In experiments on VSi2 (P6422), the formation enthalpy is -112 kJ/mol, or -0.388 eV per atom (give or take 0.021, by high-temperature calorimetry). According to GGA-PBEsol, hexagonal vanadium disilicide has an E_form of -0.59 eV/atom.

In the lab, Al2Mg3Si3O12 (Ia-3d) shows a formation enthalpy of -6282.1 kJ/mol, or -3.2555 eV/atom (pyrope, 298 K). According to GGA-PBEsol, pyrope (Al2Mg3Si3O12) has an E_form of -2.92 eV/atom.

In the lab, TiO2 (I41/amd) shows a formation enthalpy of -939.7 kJ/mol (anatase, 298 K). At the LAK level, anatase TiO2 (I41/amd) shows an E_form of -3.37 eV/atom.

According to GGA-PBEsol, C15 Bi2Rb has an E_form of -0.33 eV/atom.

Experiment gives ZrC (Fm-3m) a formation enthalpy of -188 kJ/mol, or -0.974 eV/atom (298 K). According to r²SCAN-L, rock-salt zirconium(IV) carbide (Fm-3m, cubic) has an E_form of -0.97 eV/atom.

Experimentally, TiRh (phase not stated) has a formation enthalpy of -143 kJ/mol (calorimetry at 1400 K, high-temperature mixing calorimetry). At the RPBE level, TiRh (P4/mmm) shows an E_form of -0.73 eV/atom.

Experiment gives Re2O7 (P212121) a formation enthalpy of -1241 kJ/mol. At the r²SCAN+rVV10, corrected for spin-orbit coupling level, orthorhombic perrhenic anhydride (P2_12_12_1, orthorhombic) shows an E_form of -1.63 eV/atom.

According to GGA-PBE, tetradymite-type Sb2Te2Se (R-3m) has an E_form of -0.19 eV/atom.

At the MS2 level, perovskite potassium trifluoronickelate (Pm-3m, cubic) shows an E_form of -2.40 eV/atom.

As measured, CrB (Cmcm) has a formation enthalpy of -75.3 kJ/mol (298.15 K). According to GGA-PBE, CrB (Cmcm) has an E_form of -0.53 eV/atom.

According to r²SCAN+rVV10, kamiokite (Mo3Fe2O8) has an E_form of -1.93 eV/atom.

According to HSE06+D3, B19 PdTi (Pmma, orthorhombic) has an E_form of -0.61 eV/atom.